Computed values

Experiment gives Sb2SeS2 (alloy, Pnma) a band gap of 1.42 eV (film, optical transmission). Sb2SeS2 [Pnma] was studied in r2SCAN+rVV10, where its theoretical energy band gap equals 0.5 eV.
Within DFT-HSE06, NiCuH [P4/nmm] is found to have a theoretical energy band gap of 0.0 eV.
K2In(HF2)S2 [C2221] was studied in an optimally tuned hybrid with spin-orbit coupling, where its theoretical energy band gap equals 4.1 eV.
K15BaO(CN2)7(OH) [Cm] was studied in DFT-HSE06, where its theoretical energy band gap equals 4.6 eV.
Within DFT-HSE06, Li4Sr2CaGe2N6 [Cm] is found to have a theoretical energy band gap of 3.6 eV.
K12BiNb3O16 [R3m] was studied in DFT-HSE06, where its theoretical energy band gap equals 3.5 eV.
Within DFT-HSE06, Ca2Ga2O5 [Ima2] is found to have a theoretical energy band gap of 4.0 eV.
Within DD-r2SCANH with spin-orbit coupling, ZrNbO4 [C2/m] is found to have a theoretical energy band gap of 1.4 eV.